{"formula": "C4H8N10O8", "sg": "P-1", "case": "at a pressure of 1 GPa", "xc": "PET-OMat-S+D3(BJ) (machine-learned potential)", "atomic volume [Å³/atom]": 9.4, "experimental value": "C4H8N10O8 (P-1) at ambient pressure: volume = 9.79 Å³/atom (296 K, diffraction)"}
{"formula": "Nd2AlNO3", "sg": "I4mm", "xc": "MS-B86bl", "remark": "doubtful: the cell isn't fully relaxed", "atomic volume [Å³/atom]": 12.3, "experimental value": "volume = 12.28 Å³/atom (diffraction)"}